DFT results

LDA gives SnGeSe2 in No. 166 (+0.75% uniaxial deformation along [1-100]) a mean atomic volume of 24.1 Å³ per atom.

MACE-MPA-0 (machine-learned potential) gives Pt5InP in P4/mmm (-0.75% biaxial strain in the (001) plane) a mean atomic volume of 16.0 Å³ per atom.

PBE+D3(BJ) gives WMoSe2Te2 in No. 156 a mean atomic volume of 21.9 Å³ per atom.

PBE predicts that SrPbTi2O6 in No. 123 (under biaxial strain of +1.2% in the (001) plane) has a mean atomic volume of 12.5 Å³ per atom.

PBEsol predicts that Cs6CuAgO2 in No. 187 (under biaxial strain of -1% in the (0001) plane) has a mean atomic volume of 37.2 Å³ per atom.

PET-OMat-S (machine-learned potential) gives GeSc2Se2Te2 in No. 119 a mean atomic volume of 26.9 Å³ per atom.

PET-OMat-S+D3(BJ) (machine-learned potential) predicts that ScAl5N6 in C2/m (+2% uniaxial strain along [010]) has a mean atomic volume of 8.9 Å³ per atom.

PET-OMAD-S (machine-learned potential) predicts that ZnHg3S4 in No. 8 has a mean atomic volume of 23.6 Å³ per atom.

revTPSS predicts that PbCdSSe in No. 160 (+1% uniaxial deformation along [0001]) has a mean atomic volume of 24.5 Å³ per atom.

SevenNet-l3i5 (machine-learned potential) predicts that CdZn5STe5 in P3m1 has a mean atomic volume of 29.2 Å³ per atom.

PET-OMat-S (machine-learned potential) predicts that KCo2Hg9 in No. 191 (-2% uniaxial deformation along [1-100]) has a mean atomic volume of 25.0 Å³ per atom.

revPBE predicts that InNaO in No. 123 has a mean atomic volume of 18.5 Å³ per atom.

PET-MAD-S 1.6 (machine-learned potential) predicts that HfZrC2 in No. 123 (-1.2% uniaxial deformation along [001]) has a mean atomic volume of 12.7 Å³ per atom.

r2SCAN+rVV10 predicts that Ba4SnZr5O15 in Cmmm has a mean atomic volume of 14.6 Å³ per atom.

PBE predicts that Cd3Be3SSe5 in No. 156 has a mean atomic volume of 22.6 Å³ per atom.

LDA gives GaAl3Sb4 in P-4m2 (at 4 GPa) a mean atomic volume of 26.8 Å³ per atom.

LDA gives Hg2STe in No. 156 a mean atomic volume of 28.1 Å³ per atom.

PBE predicts that Sm3Co2B6 in No. 176 has a mean atomic volume of 14.5 Å³ per atom.

In experiments on Cr3AlB4 (Pmmm), the volume is 8.83 Å³/atom (diffraction). SevenNet-l3i5 (machine-learned potential) predicts that Cr3AlB4 in No. 47 has a mean atomic volume of 8.7 Å³ per atom.

PBEsol gives Cu6AlGe in No. 25 (under biaxial strain of -1% in the (100) plane) a mean atomic volume of 11.9 Å³ per atom.

Experiment gives unstrained ZnSe (P63mc) a volume of 22.39 Å³/atom (diffraction). PBE gives wurtzite ZnSe in P63mc (+2% biaxial strain in the (0001) plane) a mean atomic volume of 24.2 Å³ per atom.

As measured, LiMnPO4 (Pnma) has a volume of 10.81 Å³/atom (diffraction). revPBE predicts that LiMnPO4 in No. 112 has a mean atomic volume of 13.4 Å³ per atom.

Experiment gives unstrained CuInO2 (R-3m) a volume of 13.60 Å³/atom (diffraction). LDA gives CuInO2 in No. 156 (under biaxial strain of -2.25% in the (0001) plane) a mean atomic volume of 13.0 Å³ per atom.

rev-vdW-DF2 gives CdSnO2 in No. 99 (at 1 GPa) a mean atomic volume of 16.8 Å³ per atom.

LDA gives CdAl3 in No. 187 a mean atomic volume of 17.1 Å³ per atom.

SevenNet-0 (machine-learned potential) gives CdMnSSe in No. 160 (under biaxial strain of -2% in the (0001) plane) a mean atomic volume of 20.2 Å³ per atom.

AM05 predicts that RuAgCuIn in Pmmm has a mean atomic volume of 15.2 Å³ per atom.

PET-OMAD-S (machine-learned potential) gives MoS3 in Pm-3m a mean atomic volume of 24.9 Å³ per atom.

MACE-MPA-0 (machine-learned potential) gives InBN2 in No. 156 a mean atomic volume of 10.5 Å³ per atom.

MACE-MPA-0 (machine-learned potential) predicts that K2MnPI in No. 46 (under biaxial strain of +2% in the (100) plane) (remark: not the ground state) has a mean atomic volume of 34.1 Å³ per atom.

r2SCAN predicts that Na2Be2O3 in No. 14 has a mean atomic volume of 8.9 Å³ per atom.

PET-MAD-S 1.6 (machine-learned potential) predicts that ZrTaVSi6 in No. 3 (+0.75% uniaxial deformation along [010]) has a mean atomic volume of 14.5 Å³ per atom.